DFT results

Task: estimate the DFT-r2SCAN result for Ag2ZnSnTe4 in I-4.
Answer: E_f -0.28 eV per atom

Task: estimate the DFT-PBEsol result for zirconium chromium antimonide (Zr₅CrSb₂) in I4/mcm.
Answer: net magnetic moment μ 0.00 μ_B/atom

Task: estimate the DFT-r2SCAN result for HfTiTc intermetallic in Imma.
Answer: average volume per atom 17.4 Å^3/atom

Task: estimate the DFT-r2SCAN result for GaSn₂Bi intermetallic in I4̄2d.
Answer: bulk modulus K 42 GPa

Task: estimate the DFT-r2SCAN result for Zr3AlN in Cmcm.
Answer: calculated E_gap 0.00 eV

Q: What does DFT-r2SCAN give for sodium strontium tantalum oxide (NaSr₃TaO₆) in R3̄c?
A: The average volume per atom is 14.6 Å^3/atom.

Q: What does an optimally tuned hybrid (PBE-based) give for Al2BiAs in I-42d?
A: The tuned short-range Fock exchange fraction α is 29.7 % and the spread of the Wannier function used for tuning is 4.12 Å².

Task: estimate the DFT-HSE06 result for magnesium titanium nitride (MgTiN₂) in Pnma.
Answer: calculated E_gap 1.65 eV

Task: estimate the r²SCAN+rVV10 result for MnGa₂ intermetallic in P4/mmm.
Answer: mass density 6.69 g/cm^3, E_compound − E_competing phases 25 meV/atom, energy of cohesion 3.34 eV per atom and total DOS at the Fermi energy 0.49 per eV per atom

Task: estimate the DFT (LDA) result for Ac₄GeTe₃ in Cmmm.
Answer: E_f -1.40 eV per atom

Task: estimate the HSEsol result for gallium aluminum bismuth antimonide (Ga₇Al₈BiSb₁₆) in P1.
Answer: E_f -0.19 eV per atom

Q: What does DFT-r2SCAN give for Ga₅As₃Te₃ in Pc?
A: The E_f is -0.41 eV per atom.

Task: estimate the r²SCANh result for α-silver gallium oxide in R3̄m.
Answer: calculated minimum direct energy gap 3.23 eV, calculated electronic band gap E_g with SOC included 1.88 eV, mass density 7.32 g/cm^3 and E_compound − E_competing phases -57 meV/atom
In experiments on it, the band gap is 2.38 eV (α, delafossite). In experiments on AgGaO2 (Pna21), the band gap is 2.19 eV (powder).

Q: What does HSE06+D3 give for chalcopyrite AgAlSe2 in I-42d?
A: The calculated minimum direct energy gap is 2.44 eV, the calculated electronic band gap E_g with SOC included is 2.40 eV, the mass density is 5.14 g/cm^3 and the E_compound − E_competing phases is -33 meV/atom.
Experiment gives it a band gap of 2.55 eV and a density of 5.07 g/cm³ (chalcopyrite, X-ray).

Task: estimate the DFT-r2SCAN result for a (101) slab of copper magnesium gallium selenide (CuMg₂GaSe₄) in I4̄2m.
Answer: specific surface energy 0.54 J/m²

Q: What does DFT-r2SCAN give for Y₂O₄ in C2/m?
A: The Wulff shape elongation is 1.14, the degree of flatness of the equilibrium particle shape is 1, the fractional area of the dominant set of symmetry-equivalent faces on the Wulff polyhedron is 58 %, the average surface energy γ_avg of the Wulff particle is 1.023 J/m², the ΔE_f (5 nm particle) is -3.113 eV per atom and the sphericity (Wulff construction) is 0.84.

Task: estimate the DFT-r2SCAN result for V5Si3B in P63/mcm.
Answer: mass density 5.43 g/cm^3, E_compound − E_competing phases 1 meV/atom, energy of cohesion 5.52 eV per atom and total DOS at the Fermi energy 0.56 per eV per atom

Task: estimate the DFT-r2SCAN result for the (001) surface of stannite Cu2CdSiTe4 in I-42m.
Answer: ionisation energy 4.79 eV

Q: What does DFT-r2SCAN give for titanium aluminum germanide (TiAlGe) in Cmcm?
A: The shear modulus G is 83 GPa and the elastic modulus is 202 GPa.

Q: What does DFT-r2SCAN give for a (0001) slab of Mg₁₃Ag₃ intermetallic in P6̄m2 (remark: on the Mg3Ag side of (0001), next to Ag and Mg)?
A: The r2SCAN E_act for surface dissociation of H₂ (gas-phase initial state) is 0.776 eV, the E_FS(H₂ dissociation, adjacent fragments, r²SCAN) is -0.28 eV and the E_TS(H₂ dissociation, r²SCAN) is 0.78 eV.

Task: estimate the derived from HSE06, and from the study of doping limits (r²SCAN+rVV10, against HSE06's band edges) result for cesium cadmium phosphide (CsCdP) in P6₃/mmc.
Answer: energy span from the hole-doping limit to the electron-doping limit 2.10 eV

Q: What does the study of doping limits (r²SCAN, against HSE06's band edges) give for Zn2Sn2AsP3 in C2?
A: The n-type doping limit (E_CBM − E_F) is 0.11 eV and the p-type pinning energy relative to the VBM is -0.06 eV.

Q: What does DFT-r2SCAN give for Sr₂PdAl₂ intermetallic in C2/c?
A: The mass density is 4.12 g/cm^3, the E_compound − E_competing phases is 36 meV/atom, the energy of cohesion is 3.47 eV per atom and the total DOS at the Fermi energy is 0.48 per eV per atom.

Task: estimate the DFT-r2SCAN result for K₃GeO₃NH₂ in P1̄.
Answer: net magnetic moment μ 0.00 μ_B/atom